First-principles data

Crystal	Space group	Case	Theory	Theoretical energy gap [eV]	measured
scheelite-type CsTcO4	I41/a	(001) surface, 10.4 Å film	LDA	3.4	-
PdPt₇Te₁₂	Pm	-	PBEsol	0.0	-
In2Ga2P3As	P3m1	(11-20) surface, 6.0 Å film	HSE06	1.7	-
ordered W₀.₇₅Mo₀.₂₅S₂	Pm	two-dimensional structure, 2 ML	HSEsol	1.8	W0.75Mo0.25S2 (alloy, P63/mmc): band gap = 2.27 eV (1 layer, 300 K, scanning tunnelling spectroscopy)
NaBa₂RuO₆ (110) surface	Fm3̄m	slab thickness = 11.6 Å	r2SCAN	0.0	-
Y₇LuC₃N	R3m	-	HSE06	0.0	-
Mn2FeSn	F-43m	(110) surface, 4.2 Å film	PBEsol+DMFT	0.0	-
BaPdZn2	Cmcm	-	r2SCAN-L	0.0	-
SrTa₂O₆	P3̄1m	-	HSE06	6.1	SrTa2O6 (orthorhombic, Pnma): band gap = 4.4 eV
Ba₂AuCu (110) surface	Fm3̄m	slab thickness = 8.2 Å	HSE06	0.0	-
Pd₆Ag₅Bi (010) surface	Cmmm	slab thickness = 18.7 Å	r2SCAN+rVV10	0.0	-
VMoSi	-	(101̄0) surface slab, ca. 12 Å thick, in the ordered crystal's own setting, outermost V sites occupied by Nb	HSE12	0.0	-